According to HSE03, NiCu<sub>4</sub> (I4/m, tetragonal) (under biaxial strain of -1.2% in the (001) plane) has a volume of 12 Å³/atom. At the EAM (force field) level, TaPt8 (I4/mmm) shows a volume of 15 Å³/atom. At the LDA level, K<sub>2</sub>NaSbO<sub>4</sub> (I-4, tetragonal) shows a volume of 17 Å³/atom. Experiment gives ZnTe (F-43m) at ambient pressure a volume of 28.22 Å³/atom (diffraction). According to WC, ZnTe (F-43m) (at 6 GPa) has a volume of 25 Å³/atom. According to HSE06, CaScAg<sub>2</sub>Pb<sub>2</sub> (P-3m1, trigonal) has a volume of 25 Å³/atom. According to HSE06, W<sub>2</sub>Nb (Cmcm, orthorhombic) (under biaxial strain of +2.4% in the (100) plane) has a volume of 17 Å³/atom. At the PBEsol level, triberyllium diphosphide (P6<sub>3</sub>/mmc, hexagonal) shows a volume of 13 Å³/atom. According to LAK, ZrNbW4 (F-43m) has a volume of 18 Å³/atom. According to PBEsol, TaWTi<sub>2</sub>C<sub>4</sub> (Pmm2, orthorhombic) has a volume of 11 Å³/atom. At the optPBE-vdW level, Ba2Cu3O5 (Cmmm) shows a volume of 15 Å³/atom. At the optB88-vdW level, MgHg<sub>3</sub>RhNi (C2/m, monoclinic) (pressure: 12 GPa) shows a volume of 19 Å³/atom. According to MACE-MPA-0 (machine-learned potential), Sc<sub>4</sub>PdNi<sub>2</sub>Cu (R-3m, rhombohedral) has a volume of 17 Å³/atom. According to LDA, ordered Si<sub>0.5</sub>Ge<sub>0.5</sub>C (P-4m2, tetragonal) has a volume of 11 Å³/atom. At the PET-OMAD-S (machine-learned potential) level, MgCd<sub>2</sub>S<sub>3</sub> (I-4m2, tetragonal) (uniaxial [001] strain of +0.5%) shows a volume of 24 Å³/atom. At the HISS level, Zn<sub>6</sub>HfO<sub>8</sub> (Fm-3m, cubic) shows a volume of 11 Å³/atom. In experiments on LaS2 (Pnma), the volume is 22.93 Å³/atom (diffraction). At the PBEsol level, lanthanum disulphide (C2/m, monoclinic) shows a volume of 25 Å³/atom. According to SevenNet-0 (machine-learned potential), HfZrCoNi (Amm2, orthorhombic) has a volume of 16 Å³/atom. At the HSE06 level, HfSn<sub>3</sub>Zr<sub>4</sub>P<sub>2</sub> (Fmmm, orthorhombic) shows a volume of 24 Å³/atom. At the rVV10 level, Au<sub>3</sub>PO<sub>4</sub> (P-3m1, trigonal) shows a volume of 15 Å³/atom. At the r2SCAN level, Zn<sub>3</sub>Al (P-1, triclinic) shows a volume of 15 Å³/atom. According to r2SCAN, WAl (Fd-3m, cubic) has a volume of 15 Å³/atom. At the MACE-MPA-0 (machine-learned potential) level, MgZn<sub>5</sub>S<sub>2</sub>Se<sub>4</sub> (Cm, monoclinic) (uniaxial [001] strain of -1.5%) shows a volume of 23 Å³/atom. According to PBEsol, Pb2Ge3 (R3m) has a volume of 30 Å³/atom. At the LDA level, CaIn<sub>2</sub>Te<sub>4</sub> (I4/m, tetragonal) shows a volume of 33 Å³/atom. At the LDA level, Sc<sub>2</sub>NbAlC (P4/mmm, tetragonal) shows a volume of 16 Å³/atom. According to PBEsol, ordered HgSe<sub>0.5</sub>Te<sub>0.5</sub> (P3m1, trigonal) has a volume of 32 Å³/atom. At the SevenNet-0 (machine-learned potential) level, RuPdO<sub>4</sub> (Cmmm, orthorhombic) shows a volume of 11 Å³/atom. According to r2SCAN+SOC, Ti<sub>4</sub>MoPd<sub>3</sub> (P4/mmm, tetragonal) has a volume of 16 Å³/atom. At the r2SCAN level, LiCaP (P4/nmm, tetragonal) shows a volume of 19 Å³/atom. At the PET-OMat-S (machine-learned potential) level, ReFe4 (I4/mmm) shows a volume of 12 Å³/atom. At the r2SCAN level, CaMgSe<sub>2</sub> (Cmcm, orthorhombic) shows a volume of 25 Å³/atom. According to r2SCAN, Rb<sub>2</sub>TeCl<sub>4</sub>I<sub>2</sub> (I4/m, tetragonal) has a volume of 37 Å³/atom.